| Crystal | Symmetry | System | Theory | Remark | Result | measured |
|---|---|---|---|---|---|---|
| orthorhombic IrF4 | #43 | at a pressure of 5 GPa | PBEsol | - | density of states N(E) averaged over approximately E_F ± 0.2 eV 0.632 states/eV per atom; degree of spin polarisation around E_F -93.92 % | - |
| triclinic C17H15NO4 | #1 | - | rVV10 | doubtful: the cell isn't fully relaxed | reciprocal of the direction-averaged inverse hole effective mass 5.892 m_0 | - |
| bromoform (CHBr3) | #173 | - | LDA | without LO-TO splitting | maximum zone-center phonon frequency (no LO-TO splitting) 3123 cm⁻¹ | - |
| tetragonal YMnRh2 | #123 | - | PET-OMat-S (machine-learned potential) | - | lowest zone-centre optic mode frequency (negative when imaginary) 99.12 cm⁻¹ | - |
| trigonal Sc2SnGeO5 | #156 | - | AK13 | - | effective mass of electrons 0.26 m_0 | - |
| triclinic C6H2B2Cl2O4 | #2 | at a pressure of 2 GPa | r2SCAN+D3(BJ)-ATM | doubtful | reciprocal of the direction-averaged inverse hole effective mass 1.496 m_0 | - |
| rhombohedral Au2AgSn4 | #166 | - | optB88-vdW | - | density of states N(E) averaged over approximately E_F ± 0.2 eV 0.417 states/eV per atom | - |
| BaCaTi2O6 | Amm2 | - | vdW-DF-C09 | - | reciprocal of the direction-averaged inverse hole effective mass 1.259 m_0 | - |
| tetragonal KLiZnTe2 | #119 | - | PBEsol | without LO-TO splitting | maximum zone-center phonon frequency (no LO-TO splitting) 344 cm⁻¹ | - |
| orthorhombic Cs2MgSi | #63 | - | r2SCAN | - | density ρ 3.112 g/cm3; mean nearest-neighbour distance 3.260 angstrom; lattice constant a 11.79 angstrom; length of lattice vector b 8.617 angstrom; cell parameter along the c axis 6.687 angstrom; mean Si-site bond distance (CN = 2) 2.578 angstrom | - |
| Mo16AgAu | C2/m | +1.6% uniaxial strain along [100] | EAM (force field) | - | E_strain 3.441 meV/atom; uniaxial stress (+ tensile, − compressive) 4.308 GPa | - |
| monoclinic CdBe2S3 | #9 | - | PBEsol | - | ΔE_f -0.91 eV atom⁻¹ | - |
| cubic Mg2Si | #225 | +1.6% [111] uniaxial strain | PET-MAD-S 1.6 (machine-learned potential) | - | average volume per atom 21.4 Å3/atom | unstrained Mg2Si (Fm-3m): volume = 21.22 Å³/atom (diffraction) |
| KTiSe2 | C2/c | - | LAK | - | net magnetization 0.25 μB per atom | - |
| orthorhombic TaW3Cu2 | #65 | +1.5% [010] uniaxial strain | r2SCAN+SOC | - | density of states N(E) averaged over approximately E_F ± 0.2 eV 0.674 states/eV per atom | - |
| rhombohedral Cu2CrBr6 | #146 | - | optPBE-vdW | - | average volume per atom 26.9 Å3/atom | - |
| trigonal Rb2NaMnH6 | #164 | - | SevenNet-0 (machine-learned potential) | - | bulk modulus B 10 GPa | - |
| tetragonal Co2Ti3Al3 | #123 | - | PET-OMat-S (machine-learned potential) | - | VRH shear modulus G 65.27 GPa; polycrystalline Young's modulus (Hill) 166.9 GPa; ν_VRH 0.279; polycrystalline longitudinal sound velocity 6.554 km/s; shear sound speed (polycrystalline) 3.630 km/s; θ_D from the mean sound velocity 495.5 K | - |
| triclinic ordered Ta1.5Nb0.5O5 | #1 | -3% [100] uniaxial strain | DD-RSH-CAM | - | theoretical band gap E_g 5.05 eV | - |
| tetragonal Ti5Mo4Cu | #123 | - | r2SCAN | - | density ρ 7.350 g/cm3; mean nearest-neighbour distance 2.703 angstrom; lattice constant a 3.167 angstrom; cell parameter along the c axis 15.46 angstrom; mean Cu-site bond distance (CN = 8) 2.721 angstrom | - |
| tetragonal CoPt2Ni3Si6 | #99 | +0.5% [110] uniaxial strain | r2SCAN | - | density of states N(E) averaged over approximately E_F ± 0.4 eV 0.252 states/eV per atom; E_strain 0.262 meV/atom; uniaxial stress (+ tensile, − compressive) 1.388 GPa | - |
| trigonal Nb3Mn5Co3Zn | #156 | +1.5% [0001] uniaxial strain | PET-OMat-S (machine-learned potential) | - | E_strain 2.113 meV/atom; uniaxial stress (+ tensile, − compressive) 3.430 GPa | - |
| tetragonal Pb4GeS5 | #79 | -1.6% (001) biaxial strain | r2SCAN | - | ε_zz (z normal to the (001) plane) 0.555 % | - |
| In3Ga3P5As | P3m1 | - | PET-MAD-S 1.6 (machine-learned potential) | - | ΔE_f -0.41 eV atom⁻¹ | - |